DFT results

Task: estimate the vdW-DF-cx result for orthorhombic Ba5B3O9F [Pnma].
Answer: lattice parameter a 7.570 Å, cell length b 14.683 Å and c-axis length 10.268 Å
When Ba5B3O9F (Pnma) is measured, a = 7.608, b = 14.83, c = 10.287 Å (orthorhombic, Sr5(BO3)3F type, Pnma setting, X-ray diffraction, on the paper's own axes).

Task: estimate the PBE+D3 result for Li2WO4 [R-3].
Answer: lattice parameter a 14.349 Å and c-axis length 9.575 Å
As measured, Li2WO4 (R-3) has a = 14.361 Å (trigonal, 300 K, powder XRD).